optB88-vdW gives the (0 1 0) surface plane of dihafnium nitride (Hf2N) (Pnnm) (13.6-Å-thick slab) a workfunction of 3.61 eV.
WC gives the (110) surface of Zn2OS (I-42d) (8.7 Å film) an electron affinity (EA) of 4.07 eV.
DFT-PBEsol predicts that Cd5HgS3Te3 (Cm) (remark: doubtful: the gap is so narrow that the bands may be inverted) has a CBM effective mass of 0.04 m_0.
PBEsol+DMFT gives a chromium-for-molybdenum substitution (Cr_Mo) (site 1 of 2) in Mo2V2S7Se (P3m1) (1 of 6 replaced) a largest screened d-shell local moment in the paramagnetic phase of 0.532 Bohr magnetons and a maximum equal-time d-shell moment of 1.947 Bohr magnetons.
DFT-r2SCAN gives a neutral Nb vacancy in NbCuAl (I4mm) (27-atom cell, from the pure elements) a defect formation enthalpy ΔHf of 2.56 eV.
DFT (LDA) gives the (1 0 0) surface plane of Al2BP3 (Imm2) (5.4-Å-thick slab) (remark: doubtful: it includes the strain energy of another functional's geometry) a surface energy σ of 1.17 J/m^2.
rev-vdW-DF2 gives Bi2Te2S (C2/m) an atomic volume of 31.7 Å³/atom. When Bi2Te2S (R-3m) is measured, the volume is 32.48 Å³/atom (diffraction).
DFT-r2SCAN predicts that Cd4MnS4Se (I-4) has a highest spin magnetic moment among all atomic sites of 4.369 Bohr magnetons.
DFT-HSE06 predicts that a (100)-cut slab of SrMg2Ir2 (film thickness ~11 Å, plane indexed on the ordered lattice) has a calculated electronic band gap of 0.00 eV.
TM gives the (1 1 0) surface plane of NbNi2Al3 (P4/mmm) (6.0-Å-thick slab) (remark: doubtful: it includes the strain energy of another functional's geometry) a surface energy σ of 2.19 J/m^2.
MACE-MPA-0 (machine-learned potential) predicts that an iron-for-palladium substitution (FePd) in CoPdNi2 (P-6m2) (1 of 9 replaced) has a substitutional energy of -0.41 eV.
DFT (LDA) gives a (001)-cut slab of Cr3Co (~8 Å thick ({110} of the parent cubic lattice), outermost Co replaced by Cu) (remark: doubtful) a magnetic moment of 0.64 μB/atom.
WC gives Ru3CoNi2Al6 (Amm2) (remark: doubtful) a density of states N(E) averaged over approximately EF ± 0.4 eV of 0.470 states/eV per atom.
PET-OMat-S (machine-learned potential) gives a neutral tantalum antisite on the hafnium site (TaHf) (3-fold site) in Hf2Ta2C3 (R3m) (supercell size: 28 atoms, reference: pure elements) a defect formation enthalpy ΔHf of 0.32 eV.
r²SCAN+D3(BJ) predicts that a two-dimensional (2D) nanosheet of AlBiSe (P2_1/m) (1-layer slab) has an ionization potential of 4.49 eV.
LAK gives the (11-20) surface plane of lithium azide (LiN3) (R-3m) (9.7-Å-thick slab) a calculated minimum direct energy gap of 4.040 eV.